DFT results

With PBEsol, we obtain for cubic ZnCuRh4O8 (space group #216) a cell volume per atom of 10.9 Å³/atom.
With LDA, we obtain for beta-CoAl a cell volume per atom of 10.9 Å³/atom.
Calculations on trigonal Hg2SSe (space group #156) with r2SCAN yield a cell volume per atom of 27.8 Å³/atom.
With PBE+D3(BJ), we obtain for Sn3GeSe8 (space group P2/m) a cell volume per atom of 24.6 Å³/atom.
With MACE-MPA-0 (machine-learned potential), we obtain for Ga2PSb (space group Pmn21) a cell volume per atom of 25.1 Å³/atom.
With vdW-DF-cx, we obtain for B20 CoGe a cell volume per atom of 12.2 Å³/atom.
Calculations on monoclinic Nb2W2Mo (space group #12) with PET-MAD-S 1.6 (machine-learned potential) yield a cell volume per atom of 16.7 Å³/atom.
With PET-OMAD-S (machine-learned potential), we obtain for Ga7As2P2Sb3 (space group P1) a cell volume per atom of 24.1 Å³/atom.
With PBEsol, we obtain for monoclinic MnFeGaAs (space group #4) a cell volume per atom of 12.6 Å³/atom.
With PET-OMat-S (machine-learned potential), we obtain for trigonal TaNb2Ru9 (space group #164) a cell volume per atom of 14.8 Å³/atom.
Measurements on YNi (Pnma) find a volume of 20.34 Å³/atom (diffraction). Calculations on FeB-type YNi (space group #62) with SevenNet-0 (machine-learned potential) yield a cell volume per atom of 20.2 Å³/atom.
With EAM (force field), we obtain for orthorhombic CoPd2Ni (space group #47) a cell volume per atom of 13.2 Å³/atom.
Calculations on BiSbSeTe2 (space group R3m) with PET-MAD-S 1.6+D3(BJ) (machine-learned potential) yield a cell volume per atom of 31.7 Å³/atom.
With SevenNet-0+D3(BJ) (machine-learned potential), we obtain for orthorhombic NaLi5CdCl8 (space group #71) a cell volume per atom of 18.5 Å³/atom.
Calculations on HfZrO4 (space group P21/m) with PBE yield a cell volume per atom of 11.4 Å³/atom.
Calculations on ZrTa2C3 (space group Immm) with SevenNet-0 (machine-learned potential) yield a cell volume per atom of 11.8 Å³/atom.